{"formula": "BaMgTi2O6", "sg": "Pmm2, no. 25", "xc": "DFT (PBEsol)", "remark": "doubtful: it includes the strain energy of another functional's geometry", "formation energy from the elements [eV atom⁻¹]": -2.99}
{"formula": "HfZr2TiO8", "sg": "I-4", "xc": "DFT (PBE)", "remark": "doubtful: it includes the strain energy of another functional's geometry", "formation energy from the elements [eV atom⁻¹]": -3.34}
{"formula": "ordered AlAs0.5Sb0.5", "sg": "P3m1, no. 156", "xc": "revPBE", "formation energy from the elements [eV atom⁻¹]": -0.30}
{"formula": "Ag6SbBi", "sg": "P-6m2, no. 187", "xc": "r2SCAN meta-GGA", "remark": "doubtful: it includes the strain energy of another functional's geometry", "formation energy from the elements [eV atom⁻¹]": 0.16}
{"formula": "InB5P6", "sg": "Amm2, no. 38", "xc": "vdW-DF-cx", "remark": "doubtful: it includes the strain energy of another functional's geometry", "formation energy from the elements [eV atom⁻¹]": 0.32}
{"formula": "SnAs2Se4", "sg": "I-4m2", "xc": "DFT (PBE)", "formation energy from the elements [eV atom⁻¹]": -0.05}
{"formula": "AuNiSn2", "sg": "P-3m1, no. 164", "xc": "revTPSS", "remark": "doubtful: it includes the strain energy of another functional's geometry", "formation energy from the elements [eV atom⁻¹]": -0.27}
{"formula": "marcasite-type iron diselenide", "sg": "Pnnm, no. 58", "xc": "DFT (PBEsol)", "formation energy from the elements [eV atom⁻¹]": -0.47, "experiment": "formation enthalpy = -108.7 kJ/mol (powder, 298.15 K, assessed thermochemical data)"}
{"formula": "RuCo2Si6", "sg": "P-3m1, no. 164", "xc": "DFT (PBEsol)", "remark": "doubtful: it includes the strain energy of another functional's geometry", "formation energy from the elements [eV atom⁻¹]": -0.47}
{"formula": "Hf2ZrTiO8", "sg": "Pmm2, no. 25", "xc": "SCAN", "remark": "doubtful: it includes the strain energy of another functional's geometry", "formation energy from the elements [eV atom⁻¹]": -3.69}
{"formula": "Hf2ZrTiN4", "sg": "Cm", "xc": "DFT (PBE)", "formation energy from the elements [eV atom⁻¹]": -1.69}
{"formula": "In2GaAlN4", "sg": "I-4, no. 82", "xc": "PW91", "formation energy from the elements [eV atom⁻¹]": -0.58}